First-principles data

We ran HSE06+D3(BJ) on monoclinic ordered InSe₀.₂₅S₀.₇₅ [Cm] and found that its volume is 26.2 Å³/atom. We ran r2SCAN on delafossite GaAgO₂ [R-3m] (-3% uniaxial strain along [1-100]) and found that its volume is 11.8 Å³/atom. As measured, unstrained GaAgO2 (Pna21) has a volume of 13.59 Å³/atom (293 K, diffraction).